First-principles data

| compound | symmetry | case | method | result | observed |
|---|---|---|---|---|---|
| trigonal TiZr5N6 | P-3m1 | - | HSE06 | density of states N(E) averaged over approximately EF ± 0.4 eV 0.279 states/eV per atom | - |
| orthorhombic RhPd3Y2Ge4 | C222 | Cu(Pd) center (4-fold site), 1 in 9 | r2SCAN+SOC | density of states N(E) averaged over approximately EF ± 0.4 eV 0.478 states/eV per atom | - |
| tetragonal Ni2HfSi2 | I4/mmm | - | r2SCAN | density of states N(E) averaged over approximately EF ± 0.4 eV 0.524 states/eV per atom | - |
| D03 Fe3Ge | - | - | r2SCAN | density of states N(E) averaged over approximately EF ± 0.4 eV 0.717 states/eV per atom; spin polarisation of the electronic states near the Fermi level -42.70 %; largest on-site spin moment 2.631 Bohr magnetons | Fe3Ge (Pm-3m): ordered moment = 2.2 μB (for Fe, by magnetisation measurements) |
| tetragonal Mn4HfP2 | P42/mnm | - | r2SCAN | density of states N(E) averaged over approximately EF ± 0.4 eV 0.869 states/eV per atom; G_VRH 113.5 GPa; Young's modulus (Voigt–Reuss–Hill average) 297.3 GPa; elastic constant C11 357.0 GPa; elastic constant C12 221.9 GPa; elastic constant C13 184.7 GPa | - |
| tetragonal Al4Pd3Y2Mg | P-4m2 | Vac(Y)^× center, 40-atom cell | r2SCAN | density of states N(E) averaged over approximately EF ± 0.4 eV 0.542 states/eV per atom | - |
| B1 HfN | - | Rh(Hf) center, 1 in 16 | PBEsol | density of states N(E) averaged over approximately EF ± 0.4 eV 0.367 states/eV per atom; spin polarisation of the electronic states near the Fermi level -6.17 %; net magnetic moment of the simulation cell (spin only) 1.639 Bohr magnetons; largest on-site spin moment 1.047 Bohr magnetons | - |
| tetragonal GaFeZr4 | P4/mcc | - | PBEsol | density of states N(E) averaged over approximately EF ± 0.4 eV 1.260 states/eV per atom; G_VRH 19.33 GPa; Young's modulus (Voigt–Reuss–Hill average) 54.86 GPa; elastic constant C11 169.7 GPa; elastic constant C12 107.1 GPa; elastic constant C13 80.56 GPa | - |
| monoclinic AlGa5N5P | Cm | - | PBEsol | density of states N(E) averaged over approximately EF ± 0.4 eV 0.028 states/eV per atom; G_VRH 89.95 GPa; Young's modulus (Voigt–Reuss–Hill average) 227.3 GPa; isotropic Poisson ratio (VRH) 0.263; Vickers hardness predicted by an empirical model 13.58 GPa | - |
| tetragonal MnCoCaGe2 | I-4m2 | - | HSE06 | density of states N(E) averaged over approximately EF ± 0.4 eV 0.274 states/eV per atom; spin polarisation of the electronic states near the Fermi level 19.01 %; largest on-site spin moment 3.954 Bohr magnetons | - |
| orthorhombic Al8AgNi6Pt | Cmmm | - | v2-sregTM | density of states N(E) averaged over approximately EF ± 0.4 eV 0.395 states/eV per atom | - |
| orthorhombic V3C | Cmcm | Nb(V) center (15-fold site), 1 in 18 | r2SCAN+SOC | density of states N(E) averaged over approximately EF ± 0.4 eV 0.518 states/eV per atom | - |
| TaMnPd6 | P4/mmm | Ti substituting for Ta, 1 in 4 | BEEF-vdW | density of states N(E) averaged over approximately EF ± 0.4 eV 0.500 states/eV per atom; spin polarisation of the electronic states near the Fermi level 17.18 %; net magnetic moment of the simulation cell (spin only) 17.84 Bohr magnetons; largest on-site spin moment 4.005 Bohr magnetons | - |
| rhombohedral AlZn2AgAu4 | R-3m | Al(Ag)^× center, 32-atom cell | BEEF-vdW | density of states N(E) averaged over approximately EF ± 0.4 eV 0.259 states/eV per atom | - |
| cubic NbBaO3 | - | Rb(Ba) center, 1 in 8 | PBEsol | density of states N(E) averaged over approximately EF ± 0.4 eV 0.257 states/eV per atom | - |
| ZnVAlO4 | Imma | - | PBEsol | density of states N(E) averaged over approximately EF ± 0.4 eV 0.344 states/eV per atom; spin polarisation of the electronic states near the Fermi level 98.15 %; largest on-site spin moment 1.570 Bohr magnetons | - |
| monoclinic Ag2PtRh2Pd | C2/m | - | r2SCAN | density of states N(E) averaged over approximately EF ± 0.4 eV 1.204 states/eV per atom; energy relative to the composition-weighted average of RhPtAg and PdRhAg in their P2/m forms -3.082 meV atom⁻¹ | - |
| tetragonal Mo8W | I4/mmm | W(Mo)^× center (next to 8 Mo), 27-atom cell | HSE06 | density of states N(E) averaged over approximately EF ± 0.4 eV 0.469 states/eV per atom | - |
| hexagonal AlB2 | P6/mmm | - | LAK | density of states N(E) averaged over approximately EF ± 0.4 eV 0.115 states/eV per atom | - |
| Sn4GeSi3 | P1 | - | PBEsol | density of states N(E) averaged over approximately EF ± 0.4 eV 0.106 states/eV per atom | - |
| cubic SnCr3 | Pm-3n | - | r2SCAN+rVV10 | density of states N(E) averaged over approximately EF ± 0.4 eV 0.886 states/eV per atom | - |
| orthorhombic ordered NiGe0.25Si0.75 | Cmc21 | Al(Si) center (next to 6 Ni and 2 Si), 16.7% Al | r2SCAN | density of states N(E) averaged over approximately EF ± 0.4 eV 0.256 states/eV per atom | - |
| hexagonal PdTiGe | P-62m | - | HSE12s | density of states N(E) averaged over approximately EF ± 0.4 eV 0.375 states/eV per atom | - |
| Pt2Pd4GeSi2 | P1 | Fe substituting for Pt (3-fold site), 1 in 6 | HSE06 | density of states N(E) averaged over approximately EF ± 0.4 eV 0.155 states/eV per atom; spin polarisation of the electronic states near the Fermi level -10.48 %; net magnetic moment of the simulation cell (spin only) 2.752 Bohr magnetons; largest on-site spin moment 2.990 Bohr magnetons | - |
| tetragonal SnAl3Hf12 | P4/mmm | Vac(Hf)^× center (site 1 of 5), 32-atom cell | PBEsol | density of states N(E) averaged over approximately EF ± 0.4 eV 0.831 states/eV per atom | - |
| orthorhombic Ti5GeSi2 | Ama2 | - | HSE06 | density of states N(E) averaged over approximately EF ± 0.4 eV 0.420 states/eV per atom | - |
| tetragonal AlInSc2C | P4/mmm | Sn(In) center, 1 in 6 | TM | density of states N(E) averaged over approximately EF ± 0.4 eV 0.323 states/eV per atom | - |
| tetragonal NiHf4Si | P4/mcc | - | PBEsol | density of states N(E) averaged over approximately EF ± 0.4 eV 0.949 states/eV per atom | - |
| Y3Sc3AsS5 | Cm | - | PBEsol | density of states N(E) averaged over approximately EF ± 0.4 eV 0.449 states/eV per atom; G_VRH 53.85 GPa; Young's modulus (Voigt–Reuss–Hill average) 137.0 GPa; maximum zone-centre vibrational frequency of the computational cell 325.8 cm⁻¹; energy relative to the composition-weighted average of Sc6AsS5 and Y6AsS5 in their C2/m forms 21.53 meV atom⁻¹; isotropic Poisson ratio (VRH) 0.272 | - |
| Cu4Zn8Sn | C2/m | Al substituting for Zn (14-fold site), 1 in 16 | r2SCAN+SOC | density of states N(E) averaged over approximately EF ± 0.4 eV 0.290 states/eV per atom | - |
| Nb2VMoCr8 | P-4m2 | - | TPSS | density of states N(E) averaged over approximately EF ± 0.4 eV 1.230 states/eV per atom | - |
| hexagonal Fe3VZr2 | P63/mmc | Cr(V) center, 1 in 6 | PBEsol | density of states N(E) averaged over approximately EF ± 0.4 eV 1.173 states/eV per atom; spin polarisation of the electronic states near the Fermi level -13.96 %; net magnetic moment of the simulation cell (spin only) 13.73 Bohr magnetons; largest on-site spin moment 1.125 Bohr magnetons | - |